DFT results

Calculations on B19′ NiTi with HSE06 (remark: without LO-TO splitting) yield a highest phonon wavenumber at q = 0 (without LO–TO splitting) of 260 cm⁻¹.
With PBEsol, we obtain for ordered Cs₀.₇₅Rb₁.₂₅Se (Pm, No. 6) (on the lattice of Cs3Rb5Te4) (remark: without LO-TO splitting) a highest phonon wavenumber at q = 0 (without LO–TO splitting) of 101 cm⁻¹.
Calculations on pyrite-type magnesium peroxide (-4.5% biaxial strain in the (001) plane) with HISS (remark: without LO-TO splitting) yield a highest phonon wavenumber at q = 0 (without LO–TO splitting) of 1082 cm⁻¹.
Calculations on ordered In₀.₅Ga₁.₅PBi (Pm, No. 6) with PET-OMat-S (machine-learned potential) (remark: without LO-TO splitting) yield a highest phonon wavenumber at q = 0 (without LO–TO splitting) of 305 cm⁻¹.
With PBEsol, we obtain for Mn₈N (Fm3̄m, No. 225) (remark: doubtful; without LO-TO splitting) a highest phonon wavenumber at q = 0 (without LO–TO splitting) of 649 cm⁻¹.
With r2SCAN+D3(BJ), we obtain for 2H-tin disulfide (P3̄m1, No. 164) (-1.5% biaxial strain in the (0001) plane) (remark: without LO-TO splitting) a highest phonon wavenumber at q = 0 (without LO–TO splitting) of 358 cm⁻¹. Experimentally, unstrained SnS2 (P-3m1) has a highest zone-centre phonon of 339 cm⁻¹ (single crystal, room-temperature far-infrared reflectivity).
With PET-MAD-S 1.6 (machine-learned potential), we obtain for Pb₂BiSbSe₅ (Cm, No. 8) (on the lattice of Sn2BiSbSe5) (remark: without LO-TO splitting) a highest phonon wavenumber at q = 0 (without LO–TO splitting) of 172 cm⁻¹.
Calculations on BeAl2SiP4 (I-42m) with PET-OMat-S (machine-learned potential) (remark: without LO-TO splitting) yield a highest phonon wavenumber at q = 0 (without LO–TO splitting) of 549 cm⁻¹.
Calculations on LaGeN2F (Cmcm) (-2.4% uniaxial strain along [100]) with PET-OMat-S (machine-learned potential) (remark: without LO-TO splitting) yield a highest phonon wavenumber at q = 0 (without LO–TO splitting) of 927 cm⁻¹.
With PBEsol, we obtain for BaSr₂NiO₄ (C2/c, No. 15) (remark: without LO-TO splitting) a highest phonon wavenumber at q = 0 (without LO–TO splitting) of 625 cm⁻¹.
Calculations on ordered Cd₀.₅Mg₀.₅Se₀.₅Te₀.₅ (I2₁2₁2₁, No. 24) with r2SCAN (remark: without LO-TO splitting) yield a highest phonon wavenumber at q = 0 (without LO–TO splitting) of 271 cm⁻¹.
Calculations on Sc2N (R-3m) with HSE06+D3(BJ) (remark: without LO-TO splitting) yield a highest phonon wavenumber at q = 0 (without LO–TO splitting) of 499 cm⁻¹.